Simulation summary

DFT (r2SCAN) gives Hg₄Sn₃PbS₄ (P3m1) (remark: doubtful: it relaxed to a cell whose proportions differ from the given one's by over 8%) a volume per atom of 27.8 Å3/atom.

hybrid DFT (HSE06) predicts that MgVGe (P4/nmm) (pressure: 4 GPa) has a volume per atom of 15.9 Å3/atom.

DFT (LDA) predicts that stannite copper zinc germanium selenide (I4̄2m) has a volume per atom of 20.9 Å3/atom. Experiment gives it a volume of 21.73 Å³/atom (diffraction).

hybrid DFT (HSE06) gives BaCa₂O₃ (Immm) a volume per atom of 16.9 Å3/atom.

DFT (r2SCAN) gives ScAl₃GeO₈ (Cm) a volume per atom of 10.7 Å3/atom.

rigid-ion Morse (force field) gives SnSiO4 (Cmmm) a volume per atom of 10.1 Å3/atom.

rVV10 predicts that Hf2Te3Se (Cm) has a volume per atom of 30.2 Å3/atom.

PET-OMat-S (machine-learned potential) predicts that hafnium disulfide (I4/m) has a volume per atom of 26.4 Å3/atom.